DFT results

| Compound | Symmetry | System | Functional | Remark | Result | experiment |
|---|---|---|---|---|---|---|
| LiLu₂RuO₆ | C2/m, no. 12 | - | TASK | - | total magnetic moment per atom 0.30 μB/atom | - |
| Ir₂Co₂PtAl₅ | C2/m, no. 12 | - | r2SCAN meta-GGA | doubtful: it includes the strain energy of another functional's geometry | formation enthalpy -0.83 eV/atom | - |
| Ta5Al | C2/m | at 3 GPa | EAM (force field) | doubtful: it relaxed to a cell whose proportions differ from the given one's by over 8% | mean atomic volume 17.8 Å^3/atom | - |
| Pb₂Zn₄SSe₅ | Cm, no. 8 | - | r2SCANh | - | theoretical minimum direct energy gap 2.484 eV | - |
| Nb₄Fe₂NiPtSn₄ | I4̄, no. 82 | - | HSE06 hybrid DFT | - | C33 305.9 GPa; C44 71.48 GPa; Poisson's ratio from the Hill-averaged bulk and shear moduli 0.305; aggregate compressional wave velocity V_P 5.471 km/s; speed of sound (shear waves, polycrystal) 2.896 km/s; Debye temperature from elastic constants 367.9 K | - |
| SrMg₂Sb₂O₈ | P3̄, no. 147 | - | DFT (PBEsol) | - | G_VRH 16.45 GPa; E_Hill 45.69 GPa; C11 108.8 GPa; C12 62.49 GPa; C13 46.98 GPa | - |
| KScTe₂ | P6₃/mmc, no. 194 | - | RS-DDH | - | theoretical minimum direct energy gap 2.153 eV | - |
| C₁₈H₁₀Cl₂As₂ | P2₁/c, no. 14 | - | HSE06+D3 | - | mean atomic volume 12.8 Å^3/atom | - |
| Al₅CuSe₆S₂ | R3m, no. 160 | - | PET-MAD-S 1.6 (machine-learned potential) | without LO-TO splitting | ω_max(Γ) 424 cm⁻¹ | - |
| SnGeSTe | Pm, no. 6 | uniaxially strained by -1.5% along [010] | TPSS | - | hole effective mass (harmonic mean over directions) 0.296 m0 | - |
| Cr₃Te₂Se₂ | C2/m, no. 12 | ferromagnetic configuration | OFR2 | - | total magnetic moment per atom 1.43 μB/atom | - |
| MnPdPtO₆ | P3̄1m, no. 162 | - | rev-vdW-DF2 | not the ground state | largest local magnetic moment (spin contribution) 2.885 Bohr magnetons; energy relative to the P312 ordering 11.20 meV/atom | - |
| FeSnPb₂O₆ | R3̄, no. 148 | R3̄ site ordering, fraction of unlike pairs = 0% | r2SCAN meta-GGA | doubtful: it includes the strain energy of another functional's geometry | formation enthalpy -1.45 eV/atom | - |
| CsKMg₂BiSb | Aem2, no. 39 | - | PET-MAD-S 1.6 (machine-learned potential) | - | formation enthalpy -0.69 eV/atom | - |
| MgCd₅ZnTe₇ | R3m, no. 160 | - | optPBE-vdW | - | electron effective mass 0.08 m0 | - |
| Pt₂SnGeSe₂ | P2₁, no. 4 | ε_biax = -1.5% in the (001) plane | r2SCAN meta-GGA | - | mean atomic volume 19.4 Å^3/atom | - |
| Mn₃Pt₄Ni₄ | Immm, no. 71 | ε_biax = -2.25% in the (001) plane | SevenNet-l3i5 (machine-learned potential) | not the ground state; doubtful: it relaxed to a cell whose proportions differ from the given one's by over 8% | E_strained − E_unstrained 10.34 meV/atom; avg. in-plane stress (+ = tension) -5.446 GPa | - |
| Cr₂Pd₃Pt₃ | Fmmm, no. 69 | AFM stacking of FM (001) layers | DFT (PBEsol) | - | total magnetic moment per atom 0.00 μB/atom | - |
| CdMg3S3Te | R3m | - | N12 | - | electron effective mass 0.26 m0 | - |
| ordered Al₀.₁₂₅Sc₀.₈₇₅N | R3̄m, no. 166 | - | SevenNet-0 (machine-learned potential) | - | formation enthalpy -1.84 eV/atom | - |
| cesium hexafluoroaluminate | I4/mmm, no. 139 | - | DFT-LDA | - | mean atomic volume 18.3 Å^3/atom | Cs3AlF6 (Fm-3m): volume 20.26 Å³/atom (diffraction) |
| Mg2MoO5 | Cmcm | at 15 GPa | r2SCAN meta-GGA | - | onset energy of strong light absorption (abs. coeff. 10/μm) 3.301 eV; reflectance R at λ = 589 nm 17.57 %; RI at 589 nm 2.444; optical extinction coefficient at a wavelength of 589 nm 0.000; RI at 193 nm 1.255; optical extinction coefficient at a wavelength of 193 nm 0.896 | - |
| pyrite-type lead dioxide | - | uniaxially strained by +1% along [111] | GAM | - | mean atomic volume 13.8 Å^3/atom | unstrained PbO2 (P42/mnm): volume 13.88 Å³/atom (diffraction) |
| Hf₅SnN₈ | F4̄3m, no. 216 | - | DFT (PBEsol) | - | mean atomic volume 13.1 Å^3/atom | - |
| HgB₂C₈N₈ | P3̄m1, no. 164 | keeping the ZnB₂C₈N₈ lattice | r2SCAN+D3(BJ) | - | G_VRH 5.43 GPa; E_Hill 15.42 GPa; C11 36.36 GPa; C12 26.66 GPa; C13 27.37 GPa | - |
| ordered In₀.₅Al₀.₅As | P3m1, no. 156 | ε_biax = -2% in the (112̄0) plane | DFT (PBEsol) | - | mean atomic volume 24.8 Å^3/atom | - |
| Nb₆Cr₅Ni | Immm, no. 71 | - | r2SCAN meta-GGA | - | mean atomic volume 14.6 Å^3/atom | - |
| Mn₂NiIn₃ | P4/mmm, no. 123 | - | r2SCAN meta-GGA | - | D(E) averaged from about 0.2 eV below to about 0.2 eV above E_F 0.548 states/eV per atom; spin polarisation in the vicinity of the Fermi level -44.30 %; largest local magnetic moment (spin contribution) 3.760 Bohr magnetons | - |
| HfCuSiP | P4/nmm, no. 129 | - | DFT (PBEsol) | - | D(E) averaged from about 0.2 eV below to about 0.2 eV above E_F 0.163 states/eV per atom | - |
| VTi₂Si₃C₆ | P3m1, no. 156 | 8 GPa | HSE12s | - | theoretical bandgap 0.00 eV | - |
| D019 Ti3In | P63/mmc | -0.5% biaxial strain in the (0001) plane | PBEsol+DMFT | - | maximum dynamically screened moment of a d shell in the paramagnetic state 0.229 Bohr magnetons; highest instantaneous on-site magnetic moment of the d electrons 1.692 Bohr magnetons; quasiparticle mass renormalisation 1.296 | - |
| Mg₄La₂AuAg | Amm2, no. 38 | Amm2 site ordering, fraction of unlike pairs = 44% | MS-PBEl | doubtful: it includes the strain energy of another functional's geometry | formation enthalpy -0.43 eV/atom | - |